Simulation summary

compound; space group; theory; volume [Å3/atom]; lab value
molybdenum phosphide; P-6m2, no. 187; optB88-vdW; 15; volume 14.35 Å³/atom (diffraction)